* Ge2Si2C (space group Cm), Al substituting for Ge (next to 4 Ge), 1 in 12: DFT-PBE cell parameter a 6.270 Å, b 3.622 Å, cell parameter along the c axis 15.56 Å, ⟨d⟩ from the doped site to its 4 NNs 2.398 Å, ΔV/V (per-atom volumes) -0.531 %
* ordered Cd0.2Zn0.8Te (space group Cm): DFT-PBEsol cell parameter a 7.516 Å, b 4.356 Å, cell parameter along the c axis 17.98 Å, volumetric mass density 5.765 g/cm3, average nearest-neighbor distance 2.641 Å, average nearest-neighbor distance around Zn (CN = 4) 2.643 Å
* scandium aluminum oxide ScAlO3 (space group R3c), Mg_Sc, 1 in 8: DFT-PBEsol cell parameter a 5.071 Å, cell parameter along the c axis 13.07 Å, ⟨d⟩ from the doped site to its 6 NNs 2.122 Å, ΔV/V (per-atom volumes) -0.513 %
* CoCu (space group P-6m2): DFT-PBE cell parameter a 2.499 Å, cell parameter along the c axis 4.252 Å, volumetric mass density 8.843 g/cm3, average nearest-neighbor distance 2.499 Å, minimum distance between any two atoms 2.499 Å
* trigonal LiNbO3: DFT (r2SCAN) cell parameter a 5.130 Å, cell parameter along the c axis 13.89 Å, volumetric mass density 4.654 g/cm3, average nearest-neighbor distance 1.913 Å, minimum distance between any two atoms 1.879 Å [measured: a = 5.148 Å (trigonal, single crystal), density = 4.64 g/cm³ (298 K)]
* In2Ga2SSe3 (space group P3m1), P_S, 1 in 4: PBE+D3(BJ) cell parameter a 3.866 Å, cell parameter along the c axis 16.02 Å, ⟨d⟩ from the doped site to its 3 NNs 2.376 Å, ΔV/V (per-atom volumes) -0.724 %
* LaOH (space group P4/nmm): DFT-PBE cell parameter a 8.095 Å, cell parameter along the c axis 5.725 Å [measured: a = 8.076, c = 5.726 Å (synchrotron X-ray powder diffraction)]
* cadmium telluride CdTe (space group C2), Bi_Cd (site 2 of 2), under -1.5% of biaxial strain in the (10-10) plane, 1 in 12: DFT-PBE (remark: doubtful) cell parameter a 8.164 Å, ΔV/V (per-atom volumes) -0.268 %
* Heusler LiAg2Sn (space group Fm-3m), Rh substituting for Ag, 1 in 16: DFT-PBE cell parameter a 6.650 Å, ⟨d⟩ from the doped site to its 8 NNs 2.793 Å, ΔV/V (per-atom volumes) -1.532 %
* AsSb3STe2Se3 (space group Cm): DFT-PBEsol cell parameter a 14.39 Å, b 3.971 Å, cell parameter along the c axis 9.637 Å
* zirconium copper silicide ZrCuSi2 (space group P4/nmm), Ga_Si (4-fold site), 1 in 16: DFT-PBEsol cell parameter a 3.687 Å, cell parameter along the c axis 8.947 Å, ⟨d⟩ from the doped site to its 4 NNs 2.464 Å, ΔV/V (per-atom volumes) 0.486 %
* CaAg2GeO4 (space group I-42m): DFT-PBEsol cell parameter a 4.945 Å, cell parameter along the c axis 9.836 Å